DFT results

| formula | symmetry | case | theory | remark | result | experiment |
|---|---|---|---|---|---|---|
| Pt$_2$S$_2$SeTe | Cm | - | HSE | - | calculated band gap 0.00 eV | - |
| In$_2$Ni$_3$Te$_2$ | C2/m | - | PBEsol+DMFT | - | largest lasting moment of a d shell in the paramagnet 0.058 μB; largest instantaneous moment of a d shell 0.963 μB; mass enhancement of the quasiparticles 1.217 | - |
| Pd3Zn | Cmmm | on the lattice of Pd3Au | GGA-PBEsol | - | density of states within about 0.2 eV of the Fermi level 0.917 states/eV per atom; mean Fermi velocity 3.712 10⁵ m/s; shear modulus (Hill average) 44.40 GPa; Young's modulus (Hill average) 119.6 GPa; Poisson's ratio (Hill average) 0.346; longitudinal speed of sound in a polycrystal 4.233 km/s | - |
| Cu$_2$Au$_9$Mn | P4/mmm | - | r²SCAN | doubtful: it includes the strain energy of another functional's geometry | formation energy -0.08 eV/atom | - |
| GaB$_3$N$_2$P$_2$ | - | 2D form | HSE | - | mean distance to the nearest neighbour 1.614 Å; height between the outermost atoms 3.384 Å; lattice constant a 3.055 Å; lattice constant b 5.246 Å; mean distance from the Ga site to its 2 nearest neighbours 1.849 Å | - |
| AuFe | R$\bar{3}$m | - | r²SCAN | - | density of states within about 0.2 eV of the Fermi level 0.780 states/eV per atom; spin polarisation near the Fermi level -66.11 %; largest spin moment on one atom 3.120 μB; energy relative to the P4/mmm structure 114.7 meV/atom | AuFe (P4/mmm): ordered moment 2.5 μB (film, for Fe) |
| FeSeO$_4$ | Cmcm | - | r2SCAN+rVV10 | not the ground state | magnetic moment 0.67 μB/atom | - |
| Mo4C3 | R-3m | - | HSE | - | calculated band gap 0.00 eV | - |